DFT results

- monoclinic Mo3WO12 (Cm), -2.4% biaxial strain in the (001) plane: vdW-DF V/N 14.9 Å3/atom
- MgLa2GeO6 (R-3), at 15 GPa: PBE0 V/N 10.8 Å3/atom
- monoclinic TlInPBi (Cc): LDA V/N 31.1 Å3/atom
- triclinic Zn3V2O8 (P-1), at 15 GPa: PBEsol V/N 10.0 Å3/atom
- A15 Ti3Sb: r²SCAN+D3(BJ) V/N 17.2 Å3/atom; vs experiment: volume = 17.76 Å³/atom (diffraction)
- rhombohedral Be3CdSe2Te2 (R3m): HSE06 V/N 22.5 Å3/atom
- orthorhombic Ti2Cu (Fmmm): MACE-MPA-0 (machine-learned potential) V/N 15.3 Å3/atom
- TaPtAl (F-43m): r²SCAN V/N 18.3 Å3/atom